Computed values

We ran MACE-MPA-0+D3(BJ) (machine-learned potential) on rhombohedral BiSSbTe2 (R3m) and found that its bulk modulus is 33 GPa.
When the (0001) surface of δ-Al3Pd2 (20.9 Å film) is calculated with DFT-PBE, the work function is 4.23 eV.
We ran PBE+D3(BJ) on substitutional Sb on the Mo site (SbMo) (next to 3 Se and 3 Te) in trigonal Mo2Se3Te (P3m1) (1 in 8) and found that its calculated gap between filled and empty levels is 0.000 eV.
We ran LAK on tetragonal calcium acetylide and found that its calculated smallest direct gap is 2.891 eV.
We ran DFT-PBEsol on the (100) surface of orthorhombic AlGa2P3 (Imm2) (3.9 Å film) and found that its surface energy is 0.74 J/m².
When the (010) surface of SnGe2STe2 (Cm) (4.2 Å film) is calculated with DFT (LDA), the electron affinity is 4.09 eV.
In the lab, CsF (Fm-3m) shows a volume of 27.11 Å³/atom (diffraction). When rock-salt CsF (Fm-3m) is calculated with PET-MAD-S 1.6+D3(BJ) (machine-learned potential), the volume is 26.8 Å³ per atom.
When the (11-20) surface of trigonal CdHgS4Zn2 (P3m1) (7.9 Å film) is calculated with DFT-PBEsol, the surface energy is 0.31 J/m².
When the (11-20) surface of hexagonal BaSi2 (barium disilicide) (P6/mmm) (8.2 Å film) is calculated with DFT-PBE, the work function is 3.18 eV.
When C40 niobium disilicide (P6_222) is calculated with DFT-PBE, the density of states within about 0.2 eV of the Fermi level is 0.381 states/eV per atom.
When Fe3Co2Ni (P4/mmm) is calculated with EAM (force field), the volume is 11.4 Å³ per atom.
When Zn substituting for Ga in InGaAs2 (P3m1) (under -1.5% of biaxial strain in the (0001) plane, 1 in 9) is calculated with rev-vdW-DF2 (remark: doubtful: it includes the strain energy of another functional's geometry), the substitution energy is 0.44 eV.
Measurements on VO2 (P21/c) find a work function of 4.81 eV. We ran DFT-r2SCAN on the (100) surface of rutile vanadium dioxide (4.5 Å film) and found that its work function is 5.72 eV.
We ran DFT-PBE on substitutional S on the P site (SP) (next to 6 Nb) in orthorhombic AsNb3P3Ta (Pmm2) (8.33% S) and found that its lattice constant a is 3.360 Å, its lattice constant b is 3.381 Å, its lattice constant c is 11.53 Å, its mean distance from the doped site to its 6 nearest neighbours is 2.551 Å and its change in volume per atom is -0.162 %.
When the (010) surface of orthorhombic Si4TiZr (Amm2) (3.6 Å film) is calculated with optB88-vdW (remark: doubtful: it includes the strain energy of another functional's geometry), the surface energy is 2.07 J/m².
When a neutral Mg-on-Zn antisite defect (MgZn) (site 3 of 4) in trigonal MgO3Zn2 (P3m1) (36-atom cell) is calculated with DFT-PBEsol, the mean outward shift of the defect site's first shell of neighbours is -0.007 Å and the largest shift of a host atom is 0.018 Å.
When a two-dimensional crystal of rhombohedral BiSbSnTe4 (R3m) (1 layer) is calculated with MACE-MPA-0 (machine-learned potential) (remark: doubtful: it includes the strain energy of another functional's geometry), the formation energy is -0.24 eV per atom.
We ran r2SCAN+rVV10 on the (11-20) surface of trigonal La3O6Y (P3m1) (3.8 Å film) (remark: doubtful: it includes the strain energy of another functional's geometry) and found that its surface energy is 1.18 J/m².
When substitutional N on the C site (NC) (site 2 of 2) in trigonal CGeSi2 (P3m1) (1 in 8) is calculated with DFT-r2SCAN, the density of states within about 0.4 eV of the Fermi level is 0.148 states/eV per atom.
When a neutral Zr vacancy (VZr) (site 1 of 2) in orthorhombic CrN5Zr4 (Immm) (30-atom cell, from the pure elements) is calculated with DFT (LDA) (remark: doubtful: it includes the strain energy of another functional's geometry), the formation energy is 3.96 eV.
We ran DFT-r2SCAN on the (001) surface of Zr2Ag (I4/mmm) (6.0 Å film) and found that its density of states within about 0.2 eV of the Fermi level is 1.649 states/eV per atom.
We ran DFT-PBE on Sb substituting for Zn in smithsonite (ZnCO3) (R-3c) (1 in 6) and found that its net spin moment of the cell is 1 μB and its largest spin moment on one atom is 0.378 μB.
In experiments on NaCrS2 (R-3m), the ordered moment is 3 μB (O3-type layered, rhombohedral, for Cr, quoted experimental value). When O3-type NaCrS2 (R-3m) is calculated with DFT-HSE06, the calculated widest gap near the Fermi level is 2.275 eV, the calculated gap between filled and empty levels is 2.275 eV and the largest spin moment on one atom is 3.136 μB.
When the (11-20) surface of HfOTe (P3m1) (3.5 Å film) is calculated with DFT-r2SCAN (remark: doubtful: it includes the strain energy of another functional's geometry), the surface energy is 0.22 J/m².
We ran DFT-PBEsol on orthorhombic Co3Cu3Sn2 (Pmm2) and found that its formation energy is 0.04 eV per atom.
We ran DFT-PBEsol on VPtNi (C2/c) and found that its calculated band gap is 0.00 eV.
When the (010) surface of orthorhombic ZrTiO4 (zirconium titanate) (P2_12_12) (10.3 Å film) is calculated with PBE+D2, the electron affinity is 3.78 eV.
When the (010) surface of orthorhombic ReW3 (Immm) (4.4 Å film) is calculated with DFT-r2SCAN, the mean distance to the nearest neighbour is 2.571 Å, the distance between the film's outermost nuclei is 2.169 Å and the shortest distance between two atoms is 2.553 Å.
When ZrN (Fm-3m) is measured, the work function is 3.9 eV. When the (001) surface of rock-salt ZrN (Fm-3m) (9.1 Å film) is calculated with r2SCAN+SOC, the work function is 1.92 eV.
We ran DFT-PBE on a two-dimensional crystal of In2SSe (remark: doubtful) and found that its ionization energy is 6.25 eV.
When trigonal C2N3Nb3W2 (P3m1) is calculated with vdW-DF, the density of states within about 0.4 eV of the Fermi level is 0.167 states/eV per atom.
We ran SevenNet-0 (machine-learned potential) on a neutral Cu vacancy (VCu) in tetragonal AgCuLa2Sb4 (P-4m2) (32-atom cell, from the pure elements) and found that its formation energy is 0.34 eV.